Calculated properties

| Formula | Space group | System | Method | Remark | Result | observed |
|---|---|---|---|---|---|---|
| Sc2Ag2C | R-3m | - | PET-OMAD-S (machine-learned potential) | - | GH 33.99 GPa; modulus of elasticity (Hill average) 89.72 GPa; stiffness matrix element C11 127.7 GPa; stiffness matrix element C12 55.32 GPa; stiffness matrix element C13 56.17 GPa; stiffness matrix element C33 159.3 GPa | - |
| Ge3C2 | I-4m2 | neutral germanium vacancy (V_{Ge}) (site 4 of 4), 50-atom cell | r²SCAN | - | density of electronic states g(E) within roughly 0.4 eV on either side of the Fermi level 0.002 states/eV per atom | - |
| Ta2Rh2In | - | (001) film, about 8 Å thick (on the ordered crystal's own axes), with V for the outermost Ta | MS-PBEl | - | density of electronic states g(E) within roughly 0.2 eV on either side of the Fermi level 0.950 states/eV per atom; near-EF spin polarization 78.34 %; maximum local spin moment 2.098 μ_B | - |
| intermetallic Fe2Rh4Pt3 | C2/m | - | TM | not the ground state | density of electronic states g(E) within roughly 0.4 eV on either side of the Fermi level 1.162 states/eV per atom; near-EF spin polarization 3.66 %; maximum local spin moment 3.032 μ_B | - |
| SrMgZnGa2 | I-4m2 | (100) surface, 8.7 Å film | optB88-vdW | doubtful: it includes the strain energy of another functional's geometry | surface energy per unit area 1.08 J/m2 | - |
| H-type La2Si2O7 | - | neutral silicon vacancy (V_{Si}) (site 1 of 4), 44-atom cell, from the pure elements | PET-OMat-S (machine-learned potential) | - | E_f 11.11 eV | - |
| AgNCO | P2_1/m | lead incorporated on the silver sublattice (Pb_{Ag}), 1 in 8 | r²SCAN+rVV10 | - | net spin magnetic moment per cell 1 μ_B; maximum local spin moment 0.180 μ_B | - |
| intermetallic MnGaSn | I4/mmm | - | PBEsol+DMFT | - | largest persistent d-electron local moment in the paramagnet 2.329 μ_B; largest instantaneous d-electron local moment 2.838 μ_B | - |
| D019 WIr3 | P6_3/mmc | rhodium incorporated on the iridium sublattice (Rh_{Ir}), 1 in 18 | optPBE-vdW | - | density of electronic states g(E) within roughly 0.4 eV on either side of the Fermi level 0.629 states/eV per atom | - |
| intermetallic SrZn3Ga | I4mm | aluminum incorporated on the gallium sublattice (Al_{Ga}), 1 in 5 | r²SCAN | - | substitutional energy 0.42 eV | - |
| RbCu2I3 (rubidium copper iodide) | Pnma | cesium incorporated on the rubidium sublattice (Cs_{Rb}), 1 in 8 | r²SCAN | - | substitutional energy -0.14 eV | - |
| HfZr6N7 (hafnium zirconium nitride) | C2/m | neutral nitrogen vacancy (V_{N}) (site 3 of 4), 28-atom cell | HSE | - | density of electronic states g(E) within roughly 0.4 eV on either side of the Fermi level 0.279 states/eV per atom | - |
| SiBiTe3 | R-3 | - | sX-LDA | - | computed Eg (direct) 1.066 eV | band gap = 0.25 eV (infrared absorption edge) |
| intermetallic ZnAl | P4/nmm | (100) slab, 4.2 Å film | GGA-PBEsol | doubtful | vacuum work function 4.21 eV | - |
| intermetallic Rh2PdZn3 | P4/mmm | - | r²SCAN | - | density of electronic states g(E) within roughly 0.2 eV on either side of the Fermi level 0.369 states/eV per atom | - |
| Cu2ZnGeTe4 | I-42m | niobium incorporated on the copper sublattice (Nb_{Cu}), 1 in 8 | HSE | doubtful: the moment doesn't fit the electron count, so bands are partly filled on this k-mesh | computed highest occupied to lowest unoccupied eigenvalue gap 0.000 eV; net spin magnetic moment per cell 0.750 μ_B; maximum local spin moment 0.923 μ_B | - |
| K2TeI4 | I4/mmm | - | r²SCAN | - | incompressibility 10 GPa | - |
| VFeMnGeN | Fmmm | - | GGA-PBEsol | doubtful | net magnetic moment μ 0.08 μ_B/atom | - |
| Ba3MnNb2O9 (barium manganese niobium oxide) | P-3m1 | neutral oxygen vacancy (V_{O}) (next to 1 Mn and 1 Nb), 30-atom cell | vdW-DF2 | - | net spin magnetic moment per cell 8.008 μ_B; maximum local spin moment 4.274 μ_B | - |
| SnSSe | Pmc2_1 | - | TASK | - | strong optical absorption onset E_onset at 10 μm⁻¹ 2.798 eV; R at 589 nm 24.19 %; index of refraction at 589 nm 2.935; 589 nm extinction coefficient 0.040; index of refraction at 193 nm 2.908; 193 nm extinction coefficient 2.065 | - |
| BaNi2Ge (barium nickel germanide) | R-3m | (11-20) slab, 4.1 Å film | GGA-PBEsol | doubtful | density of electronic states g(E) within roughly 0.2 eV on either side of the Fermi level 0.555 states/eV per atom | - |
| MgLa2GeO6 | R-3 | yttrium incorporated on the lanthanum sublattice (Y_{La}), 1 in 8 | r²SCAN+D3(BJ)-ATM | - | substitutional energy 0.34 eV | - |
| UPS | P4/nmm | arsenic incorporated on the sulfur sublattice (As_{S}), 1 in 8 | optB88-vdW+SOC | - | density of electronic states g(E) within roughly 0.4 eV on either side of the Fermi level 1.406 states/eV per atom; net spin magnetic moment per cell 10.31 μ_B; maximum local spin moment 1.325 μ_B; maximum magnitude of the site-projected orbital moment 1.709 μ_B | - |
| Fr2PtTe2 (francium platinum telluride) | Immm | neutral francium vacancy (V_{Fr}), 35-atom cell, from the pure elements | GGA-PBEsol | - | E_f 1.83 eV | - |
| Ni3Cu4 | C2/m | - | GGA-PBEsol | without LO-TO splitting | highest Γ-point phonon frequency 301 1/cm | - |
| SrCuNiF6 (strontium copper nickel fluoride) | C2 | - | HSE | - | min. internuclear distance 1.941 Å | - |
| RbGaSbH | P3m1 | neutral Ne interstitial, 36-atom cell | r²SCAN | - | greatest distance moved by any host atom 0.184 Å | - |
| Ti7VSi8 | Pmmm | Mn substituting for Ti (site 5 of 5), 1 in 14 | SCAN+rVV10 | - | density of electronic states g(E) within roughly 0.4 eV on either side of the Fermi level 0.571 states/eV per atom; near-EF spin polarization 0.94 %; net spin magnetic moment per cell 3.682 μ_B; maximum local spin moment 3.175 μ_B | - |
| SrMg3Cu | P21/m | - | r²SCAN+rVV10 | - | formation energy -0.02 eV per atom | - |
| MoMnAs (molybdenum manganese arsenide) | F-43m | - | PET-OMat-S (machine-learned potential) | - | lowest zone-center optical phonon frequency (negative if imaginary) 204.3 1/cm | - |
| Ba2TiS3Se | Immm | (010) slab, 9.8 Å film | GGA-PBEsol | - | conduction band minimum below the vacuum level 3.94 eV | - |
| Cu2B2SSe3 | C2 | P substituting for S, 1 in 4 | GGA-PBEsol | doubtful | substitutional energy 0.87 eV | - |